Simulation summary

formula; symmetry; system; functional; compression modulus [GPa]; experimental value
Fe1 Pd1 Pt1 Te6; P312; -; MACE-MPA-0 (machine-learned potential); 43; -
LiZrRhSi; F-43m; -; DFT (LDA); 167; -
tetragonal LaVO4; I4_1/amd; -; DFT-PBEsol; 116; LaVO4 (I41/amd): bulk modulus = 93 GPa (nanostructure, high-pressure XRD)
CeIrAl4Ga2; P4/mmm; -; DFT-r2SCAN; 106; -
Ge2 Hg1 Mg1 P4; I-4; -; DFT-PBEsol; 72; -
Br1 Mg1 O6 Tl1; P-31c; -; MACE-MPA-0 (machine-learned potential); 100; -
Br2 Fr3 H1; P-3m1; fixed Fr3HCl2 cell; DFT-r2SCAN; 15; -
Cd1 Co4 In3; P4/mmm; fixed Co4ZnIn3 cell; DFT-r2SCAN; 192; -
Ag1 Se8 V6; R-3; -; DFT-r2SCAN; 71; -
As1 O6 P1 Y2; R3m; -; MACE-MPA-0+D3(BJ) (machine-learned potential); 77; -
Al3 Pd2 Y1; P6/mmm; -; PET-OMAD-S (machine-learned potential); 111; -
As1 Ba1 Rb1; P-62m; fixed KBaAs cell; SevenNet-0 (machine-learned potential); 27; -
cubic perovskite BaMoO3; Pm-3m; -; DFT-PBEsol; 198; -
HfPbO4; Cmmm; -; DFT-r2SCAN; 185; -
kesterite Cu2ZnSiS4; -; -; DFT-r2SCAN; 87; -
Ba5 Bi2 O1 Se1; P4/mmm; -; DFT-PBEsol; 36; -
Ge2 Ni2 Pt5 Si2; P3m1; -; PET-OMat-S (machine-learned potential); 164; -
Pd4 Si1; P4/nmm; -; MACE-MPA-0 (machine-learned potential); 154; Pd4 Si1 (amorphous): bulk modulus = 182 GPa (298 K, derived from measured elastic constants)
Ge1 Pb1 Pd5; P4/mmm; -; DFT-HSE06; 149; -
NiCo3Al4; P4/mmm; -; DFT-PBEsol; 187; -
C20H10Br8O4; P-1; -; rVV10; 14; -
Ca8 In1 N4; R-3m; -; PET-OMat-S (machine-learned potential); 26; -
RuCuCo2Al4; I4/mmm; -; DFT-HSE06; 187; -
Cu2 Ge1 Mn1 Se4; I-42m; -; DFT-r2SCAN; 65; -
Cs1 Hg1 K1 Pb1; Ama2; -; DFT-r2SCAN; 12; -
Ag1 Sc1 Zn6; Amm2; -; PET-OMat-S (machine-learned potential); 74; -
TiFe2Ga; P4/mmm; -; rVV10; 181; -
Al1 Cd1 Sb1 Se1; R3m; -; vdW-DF-cx; 51; -
C1 Pb8 Si7; R3m; -; PET-OMat-S (machine-learned potential); 44; -
Co5 Ti3; Cmmm; -; MEAM (force field); 169; -
In3 Mn1 Ni2; P4/mmm; -; DFT-PBEsol; 117; -
Lu2 Mg1 Se6 Si1; R-3; -; SevenNet-l3i5 (machine-learned potential); 49; -